formula	space group	case	method	remark	V/N [Å³ per atom]	measured
ordered Hf₀.₅Zr₀.₅N	P3̄m1	-	MACE-MPA-0 (machine-learned potential)	-	12.0	-
Pb4SnSe5	I4/mmm	-	SevenNet-l3i5 (machine-learned potential)	-	29.7	-
Al₂LuO₆Sc	I4̄2m	-	DFT (PBEsol)	-	9.6	-
Sc2AlN3	P-3m1	-0.8% uniaxial strain along [0001]	DFT (r2SCAN)	-	10.3	-
beta-GaNi	-	-	DFT (PBE)	-	12.5	volume 12.02 Å³/atom (diffraction)
AlGaIn₂N₄	P3m1	-	MACE-MPA-0 (machine-learned potential)	-	13.5	-
ordered NiGe₀.₅Si₀.₅	Pmm2	-	MACE-MPA-0 (machine-learned potential)	doubtful	12.3	-
GeNiTa	Pnma	-	DFT (PBE)	-	14.3	-
gamma-P3N5	Imm2	-	PBEsol+D3(BJ)	-	9.1	volume 9.25 Å³/atom (diffraction)
Al4PAs3	R3m	-	MACE-MPA-0 (machine-learned potential)	-	22.7	-
AlB3N4	Amm2	at 2 GPa	GFN1-xTB (tight binding)	-	10.5	-
BiLi₂PbSb	P4mm	-	MS2	-	27.6	-
ordered PbGe₀.₆Si₀.₄	Cm	-	PET-MAD-S 1.6 (machine-learned potential)	-	31.3	-
HfO₆SnSrZr	R3m	-1% equibiaxial strain in (0001)	CHGNet 0.3.0 (machine-learned potential)	-	14.7	-
ScFe5	P6/mmm	at 2 GPa	DFT (PBE)	-	13.1	-
SiTa	Cmmm	-	DFT (PBEsol)	-	15.4	-
ordered Mg₀.₇₅Zn₀.₂₅O	Pm3̄m	-	PET-MAD-S 1.6+D3(BJ) (machine-learned potential)	-	9.3	-
CuAu-ordered GaSb₀.₅As₀.₅	P4̄m2	-	DFT (r2SCAN)	-	25.7	-
SiGe	P-6m2	at 0.5 GPa	DFT (PBE)	-	21.9	-
Fe₄O₉Sc₂	P2₁/c	-	PBE+U	-	12.0	-
FeNiO₅Ti	Amm2	-	DFT (PBEsol)	-	10.3	-
O₆Pb₂SnZr	P4mm	uniaxially strained by -1.2% along [001]	PET-OMAD-S (machine-learned potential)	-	14.0	-
NiPtSi₄V₂	Pm	-	DFT (PBE)	-	13.9	-
ordered Hf₀.₇₅Ti₀.₂₅N	I4/mmm	+1.2% equibiaxial strain in (001)	PET-MAD-S 1.6 (machine-learned potential)	-	11.4	-